Calculated properties

formula & space group & case & theory & remark & result \\
\hline
MAX-phase niobium gallium carbide & - & pH: 0 & a Pourbaix diagram (r²SCAN, with tabulated energies of ions and oxides) & - & driving force to decompose in water at pH 0 and 0.3 V 2.53 eV per atom; share of its atoms other than O and H that dissolve or leave as gas at pH 0 and 0.3 V 50 %; volume of the solids with oxygen that it turns into at pH 0 and 0.3 V, over its own 1.5 \\
orthorhombic Hf₃Co(0 4 1) slab & No. 63 & - & r²SCAN & perhaps lowered by a distortion & surface energy 1.99 J/m² \\
Ba8Nb15SbO48 & Cm & - & r²SCANh & - & magnetic moment 0.00 μB per atom \\
trigonal Ag₁₈CuN₆Se₅O₁₈(0001) slab & No. 143 & - & r²SCAN & - & surface energy 0.41 J/m² \\
trigonal YSc₂N₃ & No. 164 & Cu in an interstitial position & the study of a defect (r²SCAN, against HSE06's band edges) & - & defect's formation energy in mid-gap, under the growth that favours it 3.82 eV; interstitial's formation energy in mid-gap, from its element 3.82 eV \\
hexagonal Ni₅Ge₃ & No. 189 & - & r²SCAN & - & magnetic moment 0.00 μB per atom \\
luzonite-type In₃GaAs₄ & No. 215 & Zn substituting for Ga & a hydrogen-like model (on r²SCAN+rVV10's band mass) & a hydrogen-like estimate & defect's acceptor level, above the valence-band top 0.03 eV; defect's deepest level, from the nearer band edge 0.03 eV \\
tetragonal MgTi₄Co₅ & No. 123 & - & r²SCAN+rVV10 & - & mean energy of a set of vacancies 1.58 eV \\